Q: What does DFT-LDA give for ordered Si0.5Ge0.5 in P-6m2 (under uniaxial strain of +0.8% in the [11-20] direction)?
A: The calculated energy gap is 0.00 eV.
In experiments on Si0.5Ge0.5 (alloy, amorphous), the optical gap is 1.45 eV (film, hydrogenated a-Si,Ge:H, about 50 at.% Ge, glow discharge, Tauc plot).

Task: estimate the PET-MAD-S 1.6 (machine-learned potential) result for Al3B5As8 in Cm (biaxial ε∥ = -2%, (010) plane).
Answer: cell volume per atom 16.8 Å3/atom

Q: What does r2SCAN meta-GGA give for β-brass (CuZn) (biaxial ε∥ = -3.6%, (110) plane)?
A: The ρ_calc is 8.999 g/cm^3, the avg. NN distance rNN is 2.440 angstrom, the shortest bond length from Cu to its first coordination sphere is 2.440 angstrom, the maximum first-shell Cu–neighbour separation r_max is 2.544 angstrom and the out-of-plane strain ε⊥ for the (110) orientation is 2.502 %.
Measurements on unstrained CuZn (zhanghengite, Pm-3m) find a density of 8.32 g/cm³ (calculated from X-ray cell).

Q: What does MACE-MPA-0 (machine-learned potential) give for SrNi2Ag3 in P6/mmm (remark: without LO-TO splitting)?
A: The highest-frequency Γ mode without LO–TO splitting is 191 cm^-1.

Task: estimate the MACE-MPA-0 (machine-learned potential) result for Au10SnBi in C2.
Answer: cell volume per atom 19.5 Å3/atom

Q: What does DFT (PBEsol) give for Sr3In3Si2TaO14 in P321 (remark: doubtful: the cell is unstable against strain in DFT)?
A: The c11 is 109.5 GPa, the c12 is 95.17 GPa, the c13 is 64.09 GPa, the c33 is 183.4 GPa and the c44 is -111.0 GPa.

Q: What does PBE+D3(BJ) give for ordered In0.5Ga0.5Se in P-6m2 (biaxial ε∥ = +0.8%, (0001) plane)?
A: The cell volume per atom is 27.2 Å3/atom.

Task: estimate the rev-vdW-DF2 result for WGeSiO6 in P2 (biaxial ε∥ = +1.6%, (010) plane).
Answer: elastic strain energy 2.130 meV atom⁻¹ and average of the two in-plane principal stresses (tension taken as positive) 1.348 GPa

Task: estimate the GFN1-xTB (tight binding) result for Ge4Si3 in R3m (-3.6% biaxial strain parallel to (0001), zero out-of-plane strain).
Answer: elastic strain energy 38.98 meV atom⁻¹ and average of the two in-plane principal stresses (tension taken as positive) -8.092 GPa

Q: What does DFT (PBE) give for ordered MnSn0.5Si0.5 in P-6m2 (remark: doubtful)?
A: The density of electronic states g(E) within roughly 0.4 eV on either side of the Fermi level is 0.669 states/eV per atom and the spin polarization near the Fermi level is 11.87 %.

Q: What does MACE-MPA-0 (machine-learned potential) give for TiFeH2 in Cmmm?
A: The E_form is -0.33 eV per atom.

Task: estimate the DFT (PBE) result for NiAs-type MnSe in P63/mmc.
Answer: cell volume per atom 19.2 Å3/atom
In the lab, MnSe (P63mc) shows a volume of 24.70 Å³/atom (diffraction).

Q: What does DFT (PBE) give for Bi2FeAlO6 in R3 (under uniaxial strain of +2% in the [0001] direction) (remark: doubtful)?
A: The conduction-band effective mass is 6.34 mₑ.

Q: What does GW (G0W0 from PBE) give for GeSi2 in I-4m2 (biaxial ε∥ = +1%, (001) plane)?
A: The calculated energy gap is 0.83 eV.

Q: What does r2SCAN meta-GGA give for CuBeCl4 in P-4m2 (remark: doubtful: it includes the strain energy of another functional's geometry)?
A: The E_form is -1.09 eV per atom.

Task: estimate the PBE+D3(BJ) result for ordered W0.5Mo0.5S2 in P-6m2 (biaxial ε∥ = +3%, (0001) plane).
Answer: calculated direct band gap 1.232 eV
Measurements on unstrained W0.5Mo0.5S2 (alloy, 2H, P63/mmc) find a smallest direct gap of 1.94 eV (80 K, reflectance spectroscopy).